At the HSE12s+SOC level, MgPb2Sn3Te6 [C2/m] shows a theoretical lowest direct band-gap energy E_dir of 0.510 eV.
According to DFT-LDA, Pt (+2% axial strain in the [001] direction) has a mean atomic volume of 14.8 Å^3/atom. In the lab, unstrained Pt (Fm-3m) shows a volume of 15.08 Å³/atom (diffraction).
According to DFT (PBEsol), SnMo2CGe2 [I-4m2] has a volumetric mass density of 6.830 g cm⁻³, a nearest-neighbor distance averaged over all atoms of 2.283 Å, a length of lattice vector a of 3.331 Å, a unit-cell edge length c of 20.51 Å and a mean bond length between the Mo site and its 2 nearest neighbours of 1.950 Å.
At the DFT (r2SCAN) level, Ge5Si3C2 [R3m] shows a θD from the mean sound velocity of 487.1 K.
At the hybrid DFT (HSE06) level, NbCo2Zn [Fm-3m] shows a theoretical Eg of 0.00 eV.
According to r²SCAN0, Ga3PAs2 [Imm2] (same cell size and shape as Al3PAs2) has a theoretical Eg of 2.57 eV.
According to hybrid DFT (HSE06), Cs2TlTaSe4 [I-42m] has a heat of formation of -1.09 eV per atom.
According to DFT (r2SCAN), Cs3TaO2S2 [Imm2] (at 1 GPa) has a lowest zone-center optical phonon frequency (negative if imaginary) of -72.53 cm-1, an average ε∞ of 3.058 and a long-wavelength refractive index n∞ averaged over polarisation directions of 1.749.
According to WC, 3R delafossite YCuO2 (-1% biaxial strain parallel to (11-20)) has a mean atomic volume of 14.9 Å^3/atom.
According to DFT (PBEsol), InGa2N3 [P3m1] (+1.2% biaxial strain in the (0001) plane) has a theoretical lowest direct band-gap energy E_dir of 0.425 eV.
According to DFT (r2SCAN), ZnPtNi2N [P4/mmm] has a heat of formation of -0.07 eV per atom.
According to DFT (r2SCAN), In4N2PAs [Pmm2] (remark: without LO-TO splitting) has an ω_max(Γ) of 484 cm-1.
At the HSEsol level, Ba3SrTaNbSe9 [P3m1] shows a theoretical lowest direct band-gap energy E_dir of 0.683 eV.
According to DFT-LDA, anti-Ruddlesden–Popper Ca4Bi2O (sheared by +1.5% between the [100] and [001] axes) has an energy difference ΔE with respect to the unstrained lattice of 0.446 meV/atom and a shear component of the stress tensor of 0.382 GPa.
At the hybrid DFT (HSE06) level, WAs2 [P63/mmc] shows a theoretical Eg of 0.00 eV.
According to DFT (r2SCAN), CsRb2AuC4N4 [Cc] has a heat of formation of -0.27 eV per atom.